Calculated properties

We ran LDA on an arsenic atom occupying a tellurium lattice site in In$_3$GaTeSe$_3$ (P3m1) (1-in-4 replacement) and found that its computed maximum bandgap in the neighbourhood of the Fermi energy is 0.204 eV and its computed energy gap between occupied and unoccupied states is 0.000 eV.

When a neutral zinc-on-silicon antisite in ZnSiN$_2$ (R3m) (periodic cell with 28 atoms) is calculated with GGA-PBEsol, the computed maximum bandgap in the neighbourhood of the Fermi energy is 1.312 eV and the computed energy gap between occupied and unoccupied states is 0.000 eV.

We ran revPBE on a nitrogen atom occupying an oxygen lattice site in cuprite Cu$_2$O (1-in-8 replacement) and found that its computed maximum bandgap in the neighbourhood of the Fermi energy is 0.678 eV and its computed energy gap between occupied and unoccupied states is 0.000 eV. In experiments on undoped Cu2O (cubic, Pn-3m), the band gap is 2.17 eV (298 K).

When Lu substituting for Hf in 1T-HfS2 (P-3m1) (under +3% of biaxial strain in the (0001) plane, 1 in 9) is calculated with PBE+D3(BJ), the computed maximum bandgap in the neighbourhood of the Fermi energy is 1.021 eV and the computed energy gap between occupied and unoccupied states is 0.000 eV. Measurements on undoped HfS2 (P-3m1) find a band gap of 2.02 eV (300 K, transmittance and thermoreflectance).

When a neutral phosphorus-site vacancy in zinc-blende BP (F$\bar{4}$3m) (periodic cell with 54 atoms) is calculated with r²SCAN, the computed maximum bandgap in the neighbourhood of the Fermi energy is 0.720 eV and the computed energy gap between occupied and unoccupied states is 0.000 eV. In the lab, undoped BP (F-43m) shows a band gap of 2.0 eV (300 K).

We ran r²SCAN on Ag substituting for Zn (site 3 of 3) in Mg2Zn3O5 (Cm) (1 in 9) and found that its computed maximum bandgap in the neighbourhood of the Fermi energy is 1.354 eV and its computed energy gap between occupied and unoccupied states is 0.000 eV. Measurements on Zn0.6Mg0.4O (alloy, wurtzite, P63mc) find an optical gap of 4.35 eV (film, 298 K, approximate, excitonic absorption edge, barrier layers, optical transmittance).

When CdZnTe2 (P-4m2) is calculated with revPBE, the computed maximum bandgap in the neighbourhood of the Fermi energy is 1.040 eV and the computed energy gap between occupied and unoccupied states is 1.040 eV.

We ran HSEsol on NaY2CuS4 (Cmcm) and found that its computed maximum bandgap in the neighbourhood of the Fermi energy is 1.784 eV and its computed energy gap between occupied and unoccupied states is 1.784 eV.

We ran r2SCAN0 on a magnesium atom occupying a zinc lattice site in ordered Cd$_{0.5}$Zn$_{0.5}$O (R3m) (dopant: Mg, 25%) and found that its computed maximum bandgap in the neighbourhood of the Fermi energy is 2.508 eV and its computed energy gap between occupied and unoccupied states is 2.508 eV.

We ran HSE06@PBE on BiSb$_3$SeTe$_5$ (Cm) and found that its computed maximum bandgap in the neighbourhood of the Fermi energy is 0.506 eV and its computed energy gap between occupied and unoccupied states is 0.506 eV.

We ran HSE06@PBE on hexagonal Na$_3$Sb (P6$_3$/mmc) and found that its computed maximum bandgap in the neighbourhood of the Fermi energy is 0.968 eV and its computed energy gap between occupied and unoccupied states is 0.968 eV. When it is measured, the band gap is 1.1 eV (hexagonal, Na3As type, n-type).

We ran r2SCANh on alpha-MnSO$_4$ and found that its computed maximum bandgap in the neighbourhood of the Fermi energy is 4.146 eV, its computed energy gap between occupied and unoccupied states is 4.146 eV and its largest atomic spin magnetic moment is 4.619 Bohr magnetons. When it is measured, the ordered moment is 4.8 μB (for Mn, 4.2 K, neutron powder diffraction).